We ran PBEsol+D3 on orthorhombic Ge2CSe6 [No. 21] and found that its formation energy per atom is 0.43 eV/atom.

When Si3C [R3m] (-1% uniaxial strain along [0001]) is calculated with PET-OMAD-S (machine-learned potential) (remark: without LO-TO splitting), the highest optical phonon frequency at Γ is 733 cm^-1.

We ran PBEsol on trigonal ordered AgGa0.5Al0.5O2 [No. 164] and found that its Hill shear modulus is 55.69 GPa, its polycrystalline Young's modulus (Hill) is 150.0 GPa, its C11 is 269.9 GPa, its C12 is 88.19 GPa and its C13 is 80.03 GPa.

We ran revPBE on hexagonal close-packed titanium (+1.8% shear, axes [0001] and [1-100]) (remark: doubtful: differences from other cells or methods may come from unequal k-meshes, smearings or other settings; without LO-TO splitting) and found that its highest optical phonon frequency at Γ is 177 cm^-1.

When tetragonal ordered Hf0.25Zr0.5Ti0.25O2 [No. 82] (+1% [001] uniaxial strain) is calculated with PET-OMat-S (machine-learned potential), the strain energy Es is 0.860 meV/atom and the uniaxial normal stress (compression negative) is 2.360 GPa.

We ran PBEsol on hexagonal NbZrN2 [No. 187] and found that its formation energy per atom is -1.82 eV/atom.

We ran PBEsol on calcite-type SrCO3 [R-3c] (-1.5% uniaxial strain along [1-100]) and found that its volume per atom is 14.3 Å³/atom. When unstrained SrCO3 (Pnma) is measured, the volume is 12.76 Å³/atom (diffraction).

We ran PET-OMat-S (machine-learned potential) on hexagonal silica (SiO2) [No. 180] (ε_biax = +1.5% in the (0001) plane) and found that its strain energy Es is 2.925 meV/atom and its ⟨σ∥⟩ (tension positive) is 2.240 GPa.

We ran PBE on rhombohedral NiFe [No. 166] (-1% [11-20] uniaxial strain) and found that its electronic density of states near the Fermi level (within about 0.2 eV) is 0.905 states/eV per atom, its Fermi-surface average of vF is 3.449 10⁵ m/s, its spin polarization near the Fermi level is -43.85 % and its largest on-site spin moment is 2.398 μB. In the lab, unstrained NiFe (alloy, Fm-3m) shows an ordered moment of 2.6 μB (for Fe, neutron diffuse scattering).

When CsCl-type AuTi is calculated with EAM (force field), the Hill shear modulus is 19.29 GPa, the polycrystalline Young's modulus (Hill) is 55.19 GPa, the C11 is 133.6 GPa, the C12 is 131.1 GPa, the C44 is 58.52 GPa and the νH is 0.430.

When monoclinic Ag3Cu3Sn2 [No. 6] (ε_biax = +1.6% in the (001) plane) is calculated with PBEsol, the electronic density of states near the Fermi level (within about 0.2 eV) is 0.251 states/eV per atom, the strain energy Es is 1.512 meV/atom and the ⟨σ∥⟩ (tension positive) is 0.768 GPa.

When monoclinic ordered WSe0.25S1.75 [No. 8] (ε_biax = -2% in the (100) plane) is calculated with r2SCAN+rVV10 (remark: doubtful), the effective mass of electrons is 0.47 mₑ.

When 15R-ZnS [R3m] (-1% uniaxial strain along [1-100]) is calculated with SevenNet-0 (machine-learned potential), the strain energy Es is 0.544 meV/atom and the uniaxial normal stress (compression negative) is -0.851 GPa.

When Ti2AgCu [P4mm] (-0.75% biaxial strain in the (001) plane) is calculated with PBEsol (remark: doubtful: it includes the strain energy of another functional's geometry), the strain energy Es is -1.781 meV/atom.

When YAl3O6 [R3] is calculated with LDA (remark: doubtful), the directional harmonic mean hole mass ⟨1/mh*⟩⁻¹ is 1.044 mₑ.

When monoclinic ordered Ga0.5Al0.5Sb [No. 8] (+2.25% shear, axes [100] and [010]) is calculated with RPBE, the calculated energy band gap is 0.51 eV.

When TaNbN2 [C2/m] (+3% biaxial strain in the (001) plane, other dimensions held) is calculated with PBEsol, the avg. NN distance rNN is 2.205 angstrom, the d_min(N–first shell) is 2.184 angstrom and the maximum distance from N to its first-shell neighbors is 2.271 angstrom.

We ran PBE+D3(BJ) on monoclinic WSnS4 [No. 10] and found that its formation energy per atom is -0.53 eV/atom.

When trigonal BaCd2P2 [No. 164] is calculated with PBEsol, the formation energy per atom is -0.62 eV/atom.

When monoclinic ordered Sc0.75Al0.25N [No. 12] is calculated with PBEsol, the formation energy per atom is -1.80 eV/atom.

We ran PBEsol on tetragonal Fe6PtAg [No. 123] and found that its magnetization M is 2.00 μB/atom.

We ran PBE0@PBE on a 2D slab of ordered W0.5Mo0.5S2 and found that its electron affinity (EA) is 3.45 eV.

We ran EAM (force field) on monoclinic Fe2PtPdNi8 [No. 10] (ε_biax = +3% in the (001) plane) and found that its volume per atom is 11.9 Å³/atom.

We ran r2SCAN+D3(BJ) on CuSn2ZnO4 [P4mm] (at 1 GPa) and found that its volume per atom is 13.8 Å³/atom.

We ran HSE06 on TiTa3O8 [P2/m] and found that its largest on-site spin moment is 0.472 μB.

We ran PET-OMat-S+D3(BJ) (machine-learned potential) on tetragonal CsNaMgSe2 [No. 115] and found that its lowest zone-center optical phonon frequency (negative if imaginary) is -56.75 cm^-1.

We ran LDA on AgAlSSe [R3m] and found that its lowest zone-center optical phonon frequency (negative if imaginary) is 43.23 cm^-1.

We ran PBE on TiWO5 [Pmc21] (+2% biaxial strain in the (001) plane, other dimensions held) and found that its effective mass of electrons is 1.34 mₑ.

When monoclinic Na3AgMnO3 [No. 9] is calculated with PBE+U, the magnetization M is 0.00 μB/atom.

When trigonal ordered InTe0.25Se0.375S0.375 [No. 156] is calculated with revPBE+D3(BJ), the formation energy per atom is -0.48 eV/atom.

We ran PBEsol on YBaCuRuO5 [P4mm] (+1.6% biaxial strain in the (001) plane) and found that its lattice constant a is 3.963 angstrom, its c-axis length is 7.341 angstrom, its volumetric mass density is 6.780 g/cm3, its avg. NN distance rNN is 2.114 angstrom, its d_min(Y–first shell) is 2.355 angstrom and its maximum distance from Y to its first-shell neighbors is 2.493 angstrom.

When tetragonal BaSnO2 [No. 99] is calculated with rVV10, the formation energy per atom is -2.09 eV/atom.